First-principles data

MgZnSnO4 (Imma)
functional: r2SCAN
ΔH_f: -2.1 eV per atom

GeMnTh (#129)
functional: PBE
ΔH_f: -0.4 eV per atom

Y4Sn2C (I4/mmm)
functional: r2SCAN
ΔH_f: -0.8 eV per atom

CoNaNiO4 (#10)
functional: r2SCAN
ΔH_f: -1.4 eV per atom

O6PbV2 (#12)
functional: r2SCAN+rVV10
ΔH_f: -2.3 eV per atom
lab value: O6PbV2 (Pnma): formation enthalpy = -1842 kJ/mol (room-temperature solution calorimetry)

K4GeSe4 (P-43n)
functional: r2SCAN+rVV10
ΔH_f: -1.2 eV per atom

ordered Ga1.5Al0.5O3 (#8)
functional: r2SCAN
ΔH_f: -2.4 eV per atom

CeIr2B2 (Fddd)
functional: r2SCAN
ΔH_f: -0.8 eV per atom

NbNiSe6Ti (#160)
functional: r2SCAN+rVV10
ΔH_f: -0.9 eV per atom

KLaO4Zr (#113)
functional: r2SCAN
ΔH_f: -3.3 eV per atom

TlY2F7 (Cmmm)
functional: r2SCAN
ΔH_f: -3.9 eV per atom

Cr3Ge (Pm-3n)
functional: PBEsol
ΔH_f: -0.2 eV per atom